Crystal & Space group & Case & Theory & Remark & Result & measured \\
\hline
InGa$_5$P$_4$As$_2$ & No. 156 & - & HSE06 & - & calculated band gap 1.2 eV & - \\
Ba$_2$Sc$_2$O$_5$ (barium scandium oxide) & No. 123 & - & r2SCAN & without LO-TO splitting & highest zone-center phonon frequency 740 cm-1 & - \\
Ta-Pt-Ga compound TaPtGa & No. 194 & - & LDA & - & volume 15 Å³/atom & - \\
ordered HgSe$_{0.2}$Te$_{0.8}$ & No. 82 & - & PET-OMAD-S (machine-learned potential) & - & bulk modulus 41 GPa & - \\
Mg-Zn-Al compound Mg$_6$ZnAl & No. 200 & - & PET-OMAD-S (machine-learned potential) & without LO-TO splitting & highest zone-center phonon frequency 385 cm-1 & - \\
Sc$_2$GaN$_3$ (scandium gallium nitride) & No. 47 & - & PBEsol+SOC & doubtful: it includes the strain energy of another functional's geometry & formation energy -1.4 eV/atom & - \\
MgYZnGa & F-43m & - & LDA & - & formation energy -0.4 eV/atom & - \\
BaRu2C2 & I4/mmm & on the lattice of BaFe2C2 & r2SCAN & without LO-TO splitting & highest zone-center phonon frequency 553 cm-1 & - \\
Li$_3$VS$_2$Se$_2$ & No. 35 & - & PBEsol & - & bulk modulus 11 GPa & - \\
Ni-Ag compound NiAg$_3$ & No. 47 & - & BLYP & doubtful: it includes the strain energy of another functional's geometry & formation energy 0.2 eV/atom & - \\
Zn$_4$S$_2$SeTe & No. 160 & - & LDA & - & density of states within about 0.2 eV of the Fermi level 0.186 states/eV per atom & - \\
ZnSnPAs & R3m & - & AM05 & - & formation energy -0.1 eV/atom & - \\
Hf-Rh-Au compound Hf$_2$RhAu$_3$ & No. 99 & - & HSE06 & - & calculated band gap 0.0 eV & - \\
BaS3 & C2/m & - & PET-OMat-S (machine-learned potential) & - & volume 25 Å³/atom & BaS3 (P21212): volume 24.16 Å³/atom (diffraction) \\
Ba2Mg2As2O & I4/mmm & - & r2SCAN & - & calculated band gap 0.7 eV & - \\
Sr-Hf-Pt compound SrHf$_2$Pt$_2$ & No. 139 & - & PET-OMat-S (machine-learned potential) & - & bulk modulus 97 GPa & - \\
Rh-Pd compound Rh$_3$Pd & No. 139 & - & r2SCAN & - & resistivity times mean free path, ρλ (in the basal plane) 4.220 10⁻¹⁶ Ω m²; resistivity times mean free path, ρλ (along c) 5.957 10⁻¹⁶ Ω m² & - \\
LiSr2CuO4 & P4/mmm & - & r2SCAN & - & calculated smallest direct gap 1.134 eV & - \\
Zn$_3$HgW$_2$O$_8$ (zinc mercury tungsten oxide) & No. 1 & uniaxially strained by +1.2% along [001] & LC-ωPBE & - & calculated smallest direct gap 6.524 eV & - \\
ordered Sn$_{0.75}$Ge$_{0.25}$Se & No. 8 & external pressure of 0.5 GPa & PBEsol & - & calculated band gap 0.5 eV & - \\
Ca2Ag3AuIn2 & P-4m2 & - & PBEsol & - & density of states within about 0.4 eV of the Fermi level 0.402 states/eV per atom; highest zone-centre vibration of the computed cell 206.2 cm⁻¹; energy of mixing from CaAg2In and CaAu2In in the Fm-3m structure -4.172 meV/atom & - \\
RbCeS$_2$ (rubidium cerium sulfide) & No. 166 & uniaxially strained by +2.4% along [1$\bar{1}$00] & BEEF-vdW & - & largest spin moment on one atom 1.002 μB & - \\
SnZrF$_6$ (tin zirconium fluoride) & No. 148 & - & r2SCAN & - & density 3.127 g/cm³; mean distance to the nearest neighbour 2.065 Å; lattice constant a 6.242 Å; lattice constant c 15.29 Å; mean distance from the F site to its first shell of neighbours 2.017 Å & SnZrF6 (phase not stated): density 4.21 g/cm³ (298 K) \\
Ag$_2$ZnSiS$_4$ & No. 7 & biaxially strained by +3% in the (010) plane & LDA & - & energy relative to the unstrained cell 12.22 meV/atom; mean in-plane stress, positive in tension 3.283 GPa & - \\
MnAg$_2$AuS$_4$ (manganese silver gold sulfide) & No. 121 & biaxially strained by +1% in the (001) plane & r2SCAN & - & density of states within about 0.2 eV of the Fermi level 0.482 states/eV per atom; spin polarisation near the Fermi level 50.46 %; largest spin moment on one atom 3.050 μB; energy relative to the unstrained cell 0.368 meV/atom; mean in-plane stress, positive in tension 0.250 GPa & - \\
CaRhAs (calcium rhodium arsenide) & No. 187 & - & SevenNet-l3i5 (machine-learned potential) & - & lowest optical phonon at the zone centre (negative if imaginary) 91.53 cm⁻¹ & - \\
PbGe$_3$ (lead germanide) & No. 160 & - & PET-MAD-S 1.6 (machine-learned potential) & - & volume 28 Å³/atom & - \\
ordered Cd$_{0.75}$Zn$_{0.25}$S & No. 25 & - & HSE06 & - & lattice constant a 4.064 Å; lattice constant b 8.166 Å; lattice constant c 5.782 Å; density 4.594 g/cm³; mean distance to the nearest neighbour 2.451 Å; mean distance from S to its 4 nearest neighbours 2.500 Å & - \\
Se$_4$O$_9$ & No. 148 & - & DD-PBE0 & - & calculated band gap 3.1 eV & - \\
In$_2$Ga$_3$P$_3$Te$_3$ & No. 25 & - & PBEsol & - & volume 26 Å³/atom & - \\
HfZrNiSi3 & Amm2 & on the lattice of HfTiNiSi3 & SCAN & - & calculated band gap 0.0 eV & - \\
TiGaSi & Cmcm & - & SCAN+rVV10 & - & volume 15 Å³/atom & - \\